Calculated properties

formula & symmetry & system & functional & result & experiment \\
\hline
Ga$_6$PAs$_3$Sb$_2$ & P$\bar{4}$m2, no. 115 & - & DFT-HSE06 & calculated smallest direct gap 0.905 eV & - \\
wurtzite boron nitride & - & - & B3LYP & calculated smallest direct gap 10.47 eV & BN (hexagonal (h-BN), P63/mmc): smallest direct gap 6.45 eV (film, doped, 300 K, photocurrent excitation spectroscopy) \\
AlBN$_2$ & R3m, no. 160 & - & evGW0@r2SCAN & calculated smallest direct gap 5.504 eV & - \\
ordered LiGaS$_{1.5}$Se$_{0.5}$ & C2, no. 5 & +4.5% shear deformation between [001] and [010] & DD-r2SCANH & calculated smallest direct gap 4.643 eV & - \\
Zn2GeSiSb3P & P1 & on the lattice of Zn2GeSiSb3As & DFT-HSE06 & calculated smallest direct gap 0.924 eV & - \\
ordered AlP$_{0.5}$As$_{0.5}$ & P3m1, no. 156 & under uniaxial strain of +3% in the [0001] direction, other dimensions fixed & DD-r2SCANH & calculated smallest direct gap 3.090 eV & - \\
Cu2InAlS2Se2 & P1 & - & HISS & calculated smallest direct gap 2.391 eV; reciprocal of the direction-averaged inverse hole effective mass 0.516 mₑ; modulus of rigidity (Hill average) 30.48 GPa; Hill-averaged Young's modulus 79.96 GPa; Voigt-Reuss-Hill Poisson ratio ν$_{VRH}$ 0.312; longitudinal wave speed c$_L$ in a polycrystal 4.839 km s⁻¹ & - \\
Si$_2$Sb$_2$TeSe$_5$ & P1, triclinic & at 2 gigapascals & rev-vdW-DF2 & calculated smallest direct gap 0.402 eV & - \\